Simulation summary

Formula  Space group  Method  V/N [Å³/atom]  expt.
Al₂Cu₂TeSe₃  C2  r²SCAN  23.0  -
Cr23C6-type Fe23B6  Fm-3m  r²SCAN  10.5  volume = 10.74 Å³/atom (diffraction)
GaCoFe₄  P4/mmm  r²SCAN  11.9  -
BiNd₃O₆  Ia3̄  r²SCAN  17.2  -
Sb₄Se₃  R3̄m  r²SCAN+rVV10  28.4  -
GaZr₄N₂  Cmcm  r²SCAN  15.7  -
Hg₂CsI₅  P2₁/m  r²SCAN+rVV10  42.1  -
ZnSmPO  R3̄m  r²SCAN  17.2  -
Zn₂SrO₃  Cmc2₁  r²SCANh  14.1  -
Al₃Ca₃N₅  P1̄  r²SCAN  13.2  -
calcium tellurite (CaTeO₃)  P2₁  r²SCAN+rVV10  16.6  volume = 17.48 Å³/atom (diffraction)
GaNa₃S₃  P2₁/c  r²SCAN  22.2  -
Ta₂BC  Cmcm  r²SCAN  11.3  -
Al2GeTe  I-42d  r²SCAN+rVV10  26.5  -
Ag₃NaO₂  Ibam  r²SCAN  15.8  volume = 16.00 Å³/atom (diffraction)
Mo₂Sc₅C₇  Immm  r²SCAN  11.6  -
Cd₂Rb₂Si₂O₇  C2/c  r²SCAN+rVV10  16.9  -
TiNiSb  F-43m  r²SCAN+rVV10  17.0  volume = 16.87 Å³/atom (diffraction)
InCdAsS  P3m1  r²SCAN+rVV10  26.7  -
YSbP₂O₈  I4̄m2  HSE06  12.2  -
Bi2S3  Pnma  HSE06+D3  23.6  volume = 25.36 Å³/atom (diffraction)
ZrRb₄Te₄  P4₂/nmc  HSE06  47.4  -
calcium tetraborate (CaB₄O₇)  Pmn2₁  HSE06  8.1  -
BiTe2  C2/m  r²SCAN+rVV10  34.7  -